Computed values

Compound	Symmetry	Theory	Remark	Total magnetic moment per atom [Bohr magnetons per atom]	expt.
CsAuHg	No. 129	r2SCANh	-	0.00	-
CrWN2	No. 63	DFT (r2SCAN)	-	0.00	-
MgIrGa2	No. 136	DFT-PBE	-	0.00	-
CsCuF4	No. 123	DFT (r2SCAN)	-	0.00	-
CaLuPd6Ge	No. 160	DFT (r2SCAN)	-	0.00	-
I3Cl	No. 2	r2SCAN+D4	-	0.00	-
CuCrSe2	No. 164	r2SCAN+rVV10	-	0.75	-
Sc2Se3	No. 12	r2SCAN+rVV10	-	0.00	-
Cd2InGe2N5	No. 20	DFT (r2SCAN)	-	0.00	-
Lu2NiOs3	No. 194	DFT-PBE	-	0.00	-
LiCaFeF6	No. 102	DFT (r2SCAN)	the magnetic order is undecided	0.56	-
La2Co3	No. 64	DFT-PBE	-	0.00	-
RbKMnAl4O9	C2/m	r2SCAN+U	-	0.00	-
K2AgFeI6	P21/c	r2SCAN+rVV10	-	0.00	-
BaCeF6	No. 67	r2SCAN+U	-	0.00	-
CsNbBr6	No. 148	DFT-PBE	-	0.00	-
Ge4AsTe5	No. 44	r2SCAN+rVV10	-	0.00	-
V3Fe2Si3N	No. 193	DFT-PBEsol	-	0.20	-
Ba2CoF6	No. 139	DFT (r2SCAN)	-	0.00	-
SrLu2O4	Pnma	hybrid DFT (HSE06)	-	0.00	-
Th2GeO6	No. 68	DFT-PBEsol	-	0.00	-
AlV2S4	No. 119	DFT (r2SCAN)	-	0.00	-
XA-type Fe2NiAl	-	DFT (r2SCAN)	-	1.27	saturation moment per atom = 1.115 μB (inverse Heusler, Hg2CuTi type, SQUID magnetometry)
LaCuSeS	No. 1	DFT (r2SCAN)	-	0.00	-